Calculated properties

With DFT-LDA, we obtain for aluminium diboride (AlB$_{2}$) (P6/mmm, no. 191) a cell volume per atom of 8.2 A^3/atom.

With HSE06 hybrid DFT, we obtain for TaNb3 (P4/nmm) (on the lattice of TaW3) a calculated energy gap of 0.00 eV.

Calculations on CGaV2 (R-3m, #166) with HSE12s yield a calculated energy gap of 0.00 eV.

With MACE-MPA-0 (machine-learned potential), we obtain for BaO$_{3}$Sb (C2/m, no. 12) a formation energy per atom of -2.17 eV per atom.

With AM05, we obtain for PbSiSn$_{2}$ (I-42d, no. 122) (under uniaxial strain of +2% in the [110] direction, other dimensions fixed) a density of states within about 0.2 eV of the Fermi energy of 0.091 states/eV per atom.

Calculations on AlCa$_{2}$F$_{8}$ (C2/m, no. 12) ([100]–[010] shear strain: +4.5%) with r2SCAN meta-GGA yield a mean nearest-neighbour (NN) spacing of 1.979 Å, a shortest F–X distance (X in the first shell) of 1.779 Å and a first-shell F bond distance (max.) of 2.372 Å.

Calculations on molybdenum monocarbide (MoC) (Cmcm, no. 63) (at the lattice parameters of MoB) with DFT (PBEsol) yield a density of states within about 0.2 eV of the Fermi energy of 0.502 states/eV per atom and an avg. Fermi velocity v$_{F}$ of 5.345 10⁵ m/s.

Calculations on Ir$_{3}$LaPt$_{2}$ (P6/mmm, no. 191) (at the lattice parameters of LaIr$_{3}$Ni$_{2}$) with r2SCAN meta-GGA yield a density of states within about 0.2 eV of the Fermi energy of 0.656 states/eV per atom, a direction-averaged Drude plasma frequency of 5.388 eV, a Drude plasma frequency for light polarized in the basal plane of 5.158 eV, an ω$_{p}$ ∥ c of 5.821 eV, a ⟨ρλ⟩ (orientational average) of 9.880 10⁻¹⁶ Ω m² and a basal-plane ρλ of 10.31 10⁻¹⁶ Ω m².

With DFT (PBEsol), we obtain for aluminum orthoniobate (AlNbO$_{4}$) (I4$_{1}$md, no. 109) a lowest Γ-point phonon frequency excluding acoustic modes (imaginary reported as negative) of 64.92 1/cm, an average high-frequency dielectric constant of 5.253, a directionally averaged long-wavelength refractive index of 2.292 and an optical anisotropy Δn (n$_{e}$ − n$_{o}$) of -0.001.

Calculations on AlCaSiZn$_{2}$ (I-4m2, no. 119) with HSE06 hybrid DFT yield a formation energy per atom of -0.24 eV per atom.

Calculations on CaNiC2 (Amm2) with HSE06 hybrid DFT yield a lowest Γ-point phonon frequency excluding acoustic modes (imaginary reported as negative) of 209.3 1/cm.

With MACE-MPA-0 (machine-learned potential), we obtain for AsBeHMg (P3m1, no. 156) a formation energy per atom of -0.27 eV per atom.

With AM05, we obtain for wurtzite boron nitride (-1.5% uniaxial deformation along [11-20]) a calculated energy gap of 4.91 eV. Measurements on unstrained BN (hexagonal, P63/mmc) find a band gap of 5.8 eV (298 K).

With r2SCAN meta-GGA, we obtain for CsKPdI4 (Pmmm) a m$_{e}$* of 0.75 m0.

With HSE06 hybrid DFT, we obtain for Bi$_{2}$Ge$_{2}$O$_{5}$ (P-3m1, no. 164) a density of states within about 0.2 eV of the Fermi energy of 0.067 states/eV per atom.

Calculations on CsLiGeF6 (P312) with SOGGA11 (remark: doubtful: it includes the strain energy of another functional's geometry) yield a formation energy per atom of -2.55 eV per atom.

With DFT-LDA, we obtain for Rh$_{2}$Ta (Cmmm, no. 65) (remark: doubtful: it includes the strain energy of another functional's geometry) a formation energy per atom of -0.59 eV per atom.

Calculations on MoNb$_{3}$Ni$_{3}$Ru$_{3}$W$_{2}$ (P-1, no. 2) with vdW-DF2 yield a density of states within about 0.4 eV of the Fermi energy of 0.781 states/eV per atom.

With HSE06 hybrid DFT, we obtain for scandium orthovanadate (ScVO$_{4}$) (Cmcm, no. 63) (remark: without LO-TO splitting) a highest optical phonon frequency at Γ of 970 1/cm. Measurements on ScVO4 (I41/a) find a highest zone-centre phonon of 826.1 cm⁻¹ (powder, Raman).

With HSE06 hybrid DFT, we obtain for CaSb2TiO6 (R3) a calculated energy gap of 4.27 eV.

Calculations on ordered Ge$_{0.75}$Sn$_{0.25}$ (C2/m, no. 12) with r2SCAN+D3(BJ) yield a density of states within about 0.2 eV of the Fermi energy of 0.015 states/eV per atom.

Calculations on ordered PbS$_{0.5}$Se$_{0.5}$ (I4$_{1}$/amd, no. 141) (under 1 GPa pressure) with r2SCAN+rVV10 yield a cell volume per atom of 27.2 A^3/atom.

Calculations on Ag2S (Cmcm) with DFT (PBEsol) yield a lowest Γ-point phonon frequency excluding acoustic modes (imaginary reported as negative) of 27.65 1/cm.

Calculations on NbAl (Fd-3m) with DFT (PBEsol) yield a bulk modulus K of 149 GPa.